Computed values

Hf₂Co₂Sn (space group No. 127)
functional: DFT-PBE
maximum local spin moment: 0.000 μB

RhCo (space group No. 187)
functional: SCAN
calculated band-gap energy: 0.0 eV

Ba3Ti2SnO9 (space group Cmmm)
functional: DFT-PBEsol
atomic volume: 13 Å³/atom

HfTiSe₄ (space group No. 115)
functional: DFT-PBE
a: 4.542 Å
c: 6.622 Å
crystallographic density Dx: 6.591 g/cm^3
average nearest-neighbor distance ⟨dNN⟩: 2.627 Å

WMoS₄, atomically thin sheet, in-plane strain: -1.5%, biaxial
functional: DFT-PBE
hole conductivity effective mass (directional harmonic mean): 0.526 mₑ
energy difference ΔE with respect to the unstrained lattice: 7.207 meV per atom
average in-plane stress σ2D (+ tensile, − compressive): -2.705 N/m

HfTi2NbSi4 (space group Pmmm), -1.2% biaxial strain in the (001) plane
functional: DFT-PBE
electronic density of states near the Fermi level (within about 0.2 eV): 0.578 states/eV per atom
energy difference ΔE with respect to the unstrained lattice: 2.256 meV per atom
average of the two in-plane principal stresses (tension taken as positive): -1.960 GPa

SnGe (space group No. 186), +2.4% uniaxial deformation along [0001]
functional: PW91
atomic volume: 30 Å³/atom

PrDy₃CoS₇ (space group No. 8)
functional: DFT-PBE
atomic volume: 22 Å³/atom

In₃AlSb₃As (space group No. 160)
functional: PET-MAD-S 1.6 (machine-learned potential)
ΔHf: -0.3 eV atom⁻¹

Cd₂SeTe (space group No. 187), P = 3 GPa
functional: DFT-PBEsol
atomic volume: 24 Å³/atom

Sr₂PdO₃ (space group No. 71), +2% [001] uniaxial strain, lateral dimensions fixed
functional: DFT (r2SCAN)
remark: without LO-TO splitting
ω_max(Γ): 625 cm^-1

Nb₄MnC₂S₄ (space group No. 10), +3% uniaxial deformation along [100]
functional: DFT (LDA)
calculated band-gap energy: 0.0 eV

CdS (space group P63mc)
functional: DFT (LDA)
atomic volume: 24 Å³/atom
lab value: CdS (F-43m): volume 24.81 Å³/atom (diffraction)

NaAlAsI (space group No. 69), (010) in-plane biaxial strain of -1%
functional: MACE-MPA-0+D3(BJ) (machine-learned potential)
energy difference ΔE with respect to the unstrained lattice: 1.211 meV per atom
average of the two in-plane principal stresses (tension taken as positive): -0.758 GPa

AuSbAsCl (space group No. 160)
functional: TPSS
electronic density of states near the Fermi level (within about 0.2 eV): 0.649 states/eV per atom
mean magnitude of the group velocity on the Fermi surface: 4.929 10⁵ m/s

Li₃MnZn₂Ge₂ (space group No. 164)
functional: DFT-PBE
magnetic moment per atom: 0.0 μB per atom

Pt (platinum) (space group No. 225)
functional: WC
electronic density of states near the Fermi level (within about 0.2 eV): 1.790 states/eV per atom
mean magnitude of the group velocity on the Fermi surface: 4.306 10⁵ m/s

rock salt lanthanum antimonide (space group No. 225), +2% (001) biaxial strain, out-of-plane dimension fixed
functional: DFT-PBE
average nearest-neighbor distance ⟨dNN⟩: 3.273 Å
shortest Sb nearest-neighbour distance: 3.273 Å
longest Sb bond length in the first coordination shell: 3.338 Å

GaAlN₂ (space group No. 31)
functional: GW (G0W0 from PBE)
calculated Eg^dir: 4.109 eV

ZrSi₅C₆ (space group No. 157)
functional: GFN1-xTB (tight binding)
calculated band-gap energy: 1.3 eV

AuCrO₂ (space group No. 166)
functional: SevenNet-l3i5 (machine-learned potential)
remark: not the ground state
softest optical mode frequency at q = 0 (negative if unstable): 104.1 cm^-1

tetragonal tin(II) fluoride, (001) in-plane biaxial strain of +2%
functional: PET-OMat-S (machine-learned potential)
energy difference ΔE with respect to the unstrained lattice: 1.190 meV per atom
average of the two in-plane principal stresses (tension taken as positive): 0.473 GPa

ScGe₂SbTe₅ (space group No. 156), (0001) in-plane biaxial strain of +1%
functional: rev-vdW-DF2
atomic volume: 30 Å³/atom

ReMoS₂Te₂ (space group No. 156)
functional: r2SCAN+rVV10
ΔHf: -0.3 eV atom⁻¹

Cd₂SSe (space group No. 156)
functional: DFT-PBEsol
softest optical mode frequency at q = 0 (negative if unstable): 36.95 cm^-1

Ta₅Pt₃Si₈ (space group No. 6)
functional: DFT (r2SCAN)
crystallographic density Dx: 11.80 g/cm^3
average nearest-neighbor distance ⟨dNN⟩: 2.479 Å
a: 6.605 Å
length of lattice vector b: 3.532 Å
c: 10.37 Å
∠(a, c) of the conventional cell: 94.38 deg

Na₄CoAl₂O₆ (space group No. 58)
functional: DFT (r2SCAN)
magnetic moment per atom: 0.2 μB per atom

hexagonal WC (space group P-6m2), +3% biaxial strain in the (0001) plane
functional: DFT-PBE
strain perpendicular to the (0001) plane: -1.020 %

BaCaMg₄P₄ (space group No. 10), using the BaCaMg₄As₄ cell parameters
functional: hybrid DFT (HSE06)
calculated Eg^dir: 2.012 eV

CuIn5O8 (space group F-43m), +1.5% uniaxial strain along [001]
functional: DFT (r2SCAN)
crystallographic density Dx: 6.756 g/cm^3
average nearest-neighbor distance ⟨dNN⟩: 2.128 Å
shortest Cu nearest-neighbour distance: 2.105 Å
longest Cu bond length in the first coordination shell: 2.105 Å
average Poisson strain: -0.577 %

zinc blende aluminium phosphide (space group No. 216)
functional: GFN1-xTB (tight binding)
atomic volume: 22 Å³/atom

zinc blende gallium(III) arsenide
functional: revTPSS
calculated Eg^dir: 0.632 eV
lab value: band gap 1.43 eV (bulk)